DFT results

Q: What does PBEsol+D3(BJ) give for SrBa<sub>2</sub>S<sub>3</sub> (P-3m1, #164)?
A: The frequency of the lowest Γ-point optical mode (negative values denote imaginary frequencies) is 74.97 cm-1.

Task: estimate the vdW-DF result for Cu<sub>2</sub>SrO<sub>3</sub> (Cmmm, #65) (sheared by +1.2% between the [001] and [010] axes).
Answer: electronic DOS in a window of about ±0.2 eV centered on the Fermi energy 0.315 states/eV per atom

Task: estimate the HSE06 result for 9R-barium germanate (R-3m, #166).
Answer: elastic stiffness c33 332.2 GPa, elastic stiffness c44 52.25 GPa, VRH Poisson's ratio 0.257, polycrystalline longitudinal sound velocity 5.829 km s⁻¹, transverse elastic wave velocity in the polycrystal 3.334 km s⁻¹ and elastic-constant Debye temperature T<sub>D</sub> 469.1 K

Task: estimate the r2SCAN result for Mo<sub>2</sub>Ti<sub>3</sub>C<sub>2</sub>N<sub>3</sub> (R3m, #160) (at 8 GPa).
Answer: cell length a 2.996 Å, lattice parameter c 37.49 Å, mass density 6.865 g/cm^3, mean NN distance 2.106 Å, d<sub>min</sub>(Mo–first shell) 2.114 Å and maximum distance from Mo to its first-shell neighbors 2.235 Å

Q: What does PBEsol give for KBiSTe (Cm)?
A: The enthalpy of formation is -0.61 eV per atom.

Task: estimate the r2SCAN result for Co<sub>2</sub>Ni<sub>3</sub>Ru (P3m1, #156).
Answer: cell length a 2.533 Å, lattice parameter c 12.25 Å, mass density 9.633 g/cm^3 and mean NN distance 2.480 Å

Task: estimate the PBEsol result for ordered La<sub>3</sub>InSn<sub>0.5</sub>Ge<sub>0.5</sub> (F222, #22).
Answer: frequency of the lowest Γ-point optical mode (negative values denote imaginary frequencies) -31.74 cm-1

Task: estimate the BLYP result for Ni3Au2AgBi2 (Amm2).
Answer: calculated electronic band gap 0.00 eV

Task: estimate the MACE-MPA-0 (machine-learned potential) result for BaTlO3 (Pm-3m).
Answer: arithmetic mean of the Voigt and Reuss shear moduli 33.53 GPa, Hill-averaged Young's modulus 87.72 GPa, elastic stiffness c11 131.9 GPa, elastic stiffness c12 48.22 GPa, elastic stiffness c44 28.89 GPa and VRH Poisson's ratio 0.308

Q: What does HSE06 give for NiPt<sub>3</sub> (P4/mmm, #123)?
A: The electronic DOS in a window of about ±0.2 eV centered on the Fermi energy is 0.466 states/eV per atom, the spin polarization near E<sub>F</sub> is -33.40 % and the largest local spin magnetic moment μ<sub>spin</sub> is 1.251 μ_B.

Q: What does PET-OMAD-S (machine-learned potential) give for Pt2Sn5 (R-3m)?
A: The bulk modulus B is 82 GPa.

Q: What does WC give for Zn<sub>2</sub>PtPd<sub>2</sub>O<sub>8</sub> (C2/m, #12)?
A: The V/N is 11.4 A^3/atom.

Q: What does r2SCAN give for Cd2Mg5S7 (R3m)?
A: The V/N is 23.4 A^3/atom.

Task: estimate the rev-vdW-DF2 result for Pt (platinum) (R-3m, #166).
Answer: V/N 15.6 A^3/atom
In the lab, Pt (Fm-3m) shows a volume of 15.08 Å³/atom (diffraction).

Q: What does LDA give for BiS (bismuth monosulfide) (P-3m1, #164) (remark: doubtful)?
A: The electronic DOS in a window of about ±0.4 eV centered on the Fermi energy is 0.152 states/eV per atom.

Q: What does PET-OMat-S (machine-learned potential) give for Pb<sub>3</sub>Ti<sub>5</sub> (P6<sub>3</sub>/mcm, #193) (under uniaxial strain of +2.4% in the [0001] direction)?
A: The ΔE vs. the undeformed cell is 5.426 meV/atom and the axial stress under uniaxial loading (tensile positive) is 3.571 GPa.

Task: estimate the r2SCAN result for BeHg<sub>2</sub>Te<sub>3</sub> (P-3m1, #164).
Answer: mass density 8.684 g/cm^3, mean NN distance 2.872 Å, cell length a 4.098 Å, lattice parameter c 10.43 Å and ⟨d⟩ from the Be site to its 6 NNs 2.747 Å

Task: estimate the r2SCAN result for Ba<sub>3</sub>PSb (Pmmn, #59).
Answer: median energy of optical transitions 3.224 eV

Q: What does BEEF-vdW give for Cu<sub>6</sub>Ti<sub>2</sub>B (Fm-3m, #225)?
A: The electronic DOS in a window of about ±0.2 eV centered on the Fermi energy is 1.257 states/eV per atom.

Task: estimate the HSEsol+SOC result for LaPb (Pm-3m).
Answer: calculated electronic band gap 0.00 eV

Q: What does MACE-MPA-0 (machine-learned potential) give for GaCdSc (P-6m2, #187) (remark: without LO-TO splitting)?
A: The highest-frequency Γ mode without LO–TO splitting is 204 cm-1.

Task: estimate the PBEsol result for Sn<sub>2</sub>Si<sub>5</sub> (R3m, #160).
Answer: calculated electronic band gap 0.00 eV

Task: estimate the PET-OMat-S (machine-learned potential) result for Mg3LiHg2 (P4/mmm).
Answer: bulk modulus B 37 GPa

Q: What does DD-r2SCANH give for Sc<sub>2</sub>O<sub>3</sub> (scandium oxide) (Pbca, #61) ((100)-plane biaxial strain: +3.6%)?
A: The calculated direct gap E<sub>g</sub>,dir is 6.604 eV.
Experiment gives unstrained Sc2O3 (Ia-3) a band gap of 6.0 eV (approximate).